trigonal AlB5N6 (P3m1), (0001) in-plane biaxial strain of +0.75% | GFN1-xTB (tight binding) | volume 6.8 A^3/atom
hexagonal MoReSi (P-62m) | PET-OMAD-S (machine-learned potential) | volume 13.9 A^3/atom
monoclinic O2SSeSnSr2 (Cm), (100) in-plane biaxial strain of -1% | r²SCAN | volume 20.5 A^3/atom
rhombohedral Ca3MoO6 (R-3) | PBEsol | electron effective mass m* 1.67 m₀
tetragonal Al3AsP2 (P-4m2), under 2 GPa pressure | WC | theoretical band gap E_g 1.28 eV
YCuAl5 (P4/mmm) | HSEsol (remark: without LO-TO splitting) | ω_max(Γ) 356 cm⁻¹
tetragonal GaHfRh2 (I4/mmm) | HSE06 | C13 166.9 GPa | C33 295.1 GPa | C44 99.88 GPa | Poisson's ratio (Hill) 0.314 | v_L (polycrystal) 5.120 km/s | shear sound speed (polycrystalline) 2.664 km/s
tetragonal GaY2 (I4/mcm) | HSE06 | theoretical band gap E_g 0.00 eV
tetragonal PtTiZr (P4/nmm) | MS2 (remark: doubtful: it includes the strain energy of another functional's geometry) | E_f -0.71 eV/atom
hexagonal CGaMo2 (P-6m2) | PBEsol (remark: without LO-TO splitting) | ω_max(Γ) 671 cm⁻¹
Ni2AgCuIn2 (P3m1), -3% biaxial strain in the (11-20) plane, other dimensions held | PBEsol | lowest zone-centre optic mode frequency (negative when imaginary) 86.81 cm⁻¹
tetragonal K2O4S (I4/mmm) | MACE-MPA-0 (machine-learned potential) (remark: doubtful: it relaxed to a cell whose proportions differ from the given one's by over 8%) | volume 15.1 A^3/atom; vs measured: K2O4S (Pnma): volume = 15.50 Å³/atom (diffraction)
tetragonal LiN2Ta (I-42d) | evGW0@r2SCAN | theoretical min. direct gap 3.567 eV
rhombohedral Al3As5BGa (R3m) | HSE06 (remark: without LO-TO splitting) | ω_max(Γ) 656 cm⁻¹
monoclinic Al2GaPt3Y6 (C2) | PBEsol | volume 22.4 A^3/atom
monoclinic BeMgSe2 (C2) | r²SCAN | theoretical band gap E_g 3.31 eV
monoclinic As2Te3 | HSE06+D3 | theoretical band gap E_g 0.75 eV; vs measured: band gap = 1.0 eV (298 K)
trigonal CuInS2 (P3m1), cell parameters taken from YCuS2 | HSE06 | lowest zone-centre optic mode frequency (negative when imaginary) -28.41 cm⁻¹
SnGe2SiS8 (P-4) | PBEsol | volume 24.1 A^3/atom
VIr3 (Pm-3m), at 3 GPa | HSE12+SOC (remark: without LO-TO splitting) | ω_max(Γ) 203 cm⁻¹
orthorhombic Ga2N4SnZn (Pmm2) | PBEsol | E_f -0.28 eV/atom
rhombohedral BaSi6Y2 (R-3m) | r2SCAN-L | E_f -0.36 eV/atom
marcasite-type FeSe2 (Pnnm), at 8 GPa | r²SCAN | modulus of rigidity (Hill average) 116.1 GPa | E_VRH 281.6 GPa | Poisson's ratio (Hill) 0.212 | v_L (polycrystal) 6.465 km/s | shear sound speed (polycrystalline) 3.907 km/s
cubic AlAsCa2O6 (Fm-3m) | r²SCAN | calculated density 4.584 g/cm³ | mean NN distance 1.979 Å | unit cell dimension a 7.386 Å | Ca-site bond length averaged over the 12 nearest neighbours 2.612 Å